Computed values

[DFT-PBEsol] Ba2CN2BrI (Cm, monoclinic), neutral V_Br, supercell of 28 atoms: average displacement of first-nearest-neighbor atoms away from the defect site = -0.017 Å, displacement d_max of the most displaced host atom = 0.209 Å
[r2SCAN+SOC] (10-10)-oriented intermetallic Mg2Ga surface (P-62m, hexagonal), 6.7 Å thick: work function φ = 3.98 eV
[DFT-PBEsol] indium aluminum antimonide (InAl6Sb7) (R3m, rhombohedral), neutral V_Sb (site 1 of 7), supercell of 42 atoms (remark: doubtful): total magnetization of the cell = 0.264 μB, max. atomic spin moment ms = 0.032 μB
[r2SCAN+SOC] calcium platinum germanide (CaPt4Ge2) (P42/mnm, tetragonal): mean density of states in a window of roughly ±0.4 eV centred on EF = 0.396 states/eV per atom
[PBEsol+DMFT] intermetallic TiCrAl6 (P4/mmm, tetragonal), neutral V_Al (next to 8 Al and 4 Ti), supercell of 32 atoms: long-time d-shell moment in the paramagnet (maximum over sites) = 1.803 μB, highest instantaneous on-site magnetic moment of the d electrons = 2.572 μB
[r2SCAN+D3(BJ)] ordered W0.2Mo0.8S2 (Cm, monoclinic), two-dimensional crystal, N = 2 layers (remark: doubtful): CBM depth below vacuum = 4.37 eV
[PET-MAD-S 1.6 (machine-learned potential)] GaAl5P3Sb3 (Pmm2, orthorhombic): elastic-constant Debye temperature TD = 355.9 K
[DFT-HSE06] calcium silver phosphide (CaAg4P2) (P42/mnm, tetragonal) (remark: doubtful: it includes the strain energy of another functional's geometry): ΔEf = -0.32 eV/atom
[DFT-r2SCAN] intermetallic HfLi2Au2Hg (Cm, monoclinic) (remark: doubtful: the cell and its end members may not have kept one structure): energy relative to the composition-weighted average of HfAu4Hg and HfLi4Hg in their C2/m forms = -239.7 meV/atom
[MACE-MPA-0 (machine-learned potential)] Mg2SnSiP4 (I-4) (remark: without LO-TO splitting): highest phonon wavenumber at q = 0 (without LO–TO splitting) = 408 1/cm
[DFT-r2SCAN] silver mercury gallium selenide (AgHg2GaSe4) (I-42m, tetragonal), neutral V_Hg, 32-atom supercell, referenced to the pure elements (remark: doubtful): energy of formation = 1.88 eV
[PBEsol+DMFT] SbVS4 (C2/m): long-time d-shell moment in the paramagnet (maximum over sites) = 1.525 μB, highest instantaneous on-site magnetic moment of the d electrons = 2.163 μB, quasiparticle mass renormalization = 3.236
[r2SCAN+SOC] (100)-oriented intermetallic Ti4Ta4W3 surface (C2/m, monoclinic), 14.4 Å thick: work function φ = 3.44 eV
[r2SCAN+rVV10] MoVSe2Te2 (Pm, monoclinic): cell length a = 5.995 Å, cell length b = 3.425 Å, c-axis length = 13.56 Å, ρ = 6.678 g/cc, mean NN distance = 2.568 Å, conventional unit cell angle β = 90.35 deg
[DFT (LDA)] intermetallic Mg2Y2Cu (C2/c, monoclinic), neutral Cu_Y, supercell of 30 atoms: mean density of states in a window of roughly ±0.4 eV centred on EF = 0.823 states/eV per atom
[DFT-r2SCAN] intermetallic Mg14AlSn (P312, trigonal), neutral V_Mg (next to 1 Al, 10 Mg and 1 Sn), supercell of 48 atoms: mean density of states in a window of roughly ±0.4 eV centred on EF = 0.415 states/eV per atom
[TM] (100)-oriented ordered Sn0.4Si0.2Ge0.4 surface (C2/m, monoclinic), 9.4 Å thick (remark: doubtful): mean density of states in a window of roughly ±0.2 eV centred on EF = 0.553 states/eV per atom
[r2SCAN+SOC] intermetallic Sr2PdZn (R3m, rhombohedral) (remark: doubtful): ⟨vF⟩ = 4.733 10⁵ m/s
[optB86b-vdW] Mg3SnSTe3 (Cm, monoclinic): strong-absorption onset (α = 10 μm⁻¹) = 1.582 eV, spectral reflectance at 589 nm = 39.10 %, refractive index at a wavelength of 589 nm = 3.823, Im(ñ) at 589 nm = 1.359, refractive index at a wavelength of 193 nm = 1.380, Im(ñ) at 193 nm = 2.418
[DFT-r2SCAN] SrCa2Te3 (Immm): atomic volume = 34.2 A^3/atom
[vdW-DF3-opt1] intermetallic Ca2AgGa3Al4 (P-4m2, tetragonal): mean density of states in a window of roughly ±0.4 eV centred on EF = 0.287 states/eV per atom
[DFT-PBEsol] SrZn3Ga2 (P6/mmm), neutral O interstitial, 36-atom cell, from the pure elements: energy of formation = -2.77 eV
[MACE-MPA-0 (machine-learned potential)] pyrite PdN2 (Pa-3, cubic): ΔEf = 0.46 eV/atom
[DFT-HSE06] barium palladium zinc germanide (Ba2PdZn4Ge3) (C222, orthorhombic), In_Zn (site 1 of 3), substitution level 1/12 (remark: doubtful: it includes the strain energy of another functional's geometry): ΔE_sub = 0.09 eV
[r2SCAN+rVV10] ZrNbAlC (P-6m2), neutral C vacancy, 32-atom cell: mean density of states in a window of roughly ±0.4 eV centred on EF = 0.459 states/eV per atom
[DFT-r2SCAN] (100)-oriented ordered In0.4Al0.6P0.4As0.6 surface (Imm2, orthorhombic), 8.1 Å thick: ionization energy = 5.36 eV
[vdW-DF] cubic Mg2Si: Voigt–Reuss–Hill shear modulus = 45.50 GPa, E_Hill = 106.0 GPa, c11 = 114.6 GPa, c12 = 21.68 GPa, c44 = 44.88 GPa, Hill-averaged Poisson ratio = 0.165; vs measured: shear modulus = 47.6 GPa (Voigt average from measured stiffnesses), Young's modulus = 120 GPa (antifluorite), C11 = 121 GPa, C12 = 22 GPa (single crystal, 298 K, adiabatic), C44 = 46 GPa, Poisson's ratio = 0.18
[BEEF-vdW] intermetallic Zr4PtAg (P4/mmm, tetragonal), neutral Ag_Zr (14-fold site), supercell of 24 atoms: mean density of states in a window of roughly ±0.4 eV centred on EF = 0.789 states/eV per atom
[DFT-HSE06] Ca2MoN3 (P-1), (100) surface, 9.8 Å film: CBM depth below vacuum = 1.63 eV
[DFT-PBEsol] ZrTi3Ge2 (I4mm): bulk modulus = 135 GPa
[MACE-MPA-0 (machine-learned potential)] L10 AuCu (P4/mmm), V substituting for Cu, 1 in 16: ΔE_sub = 0.62 eV
[MACE-MPA-0 (machine-learned potential)] MnP-type NiSi (Pnma), (001) surface, 5.5 Å film: surface energy σ = 1.81 J m-2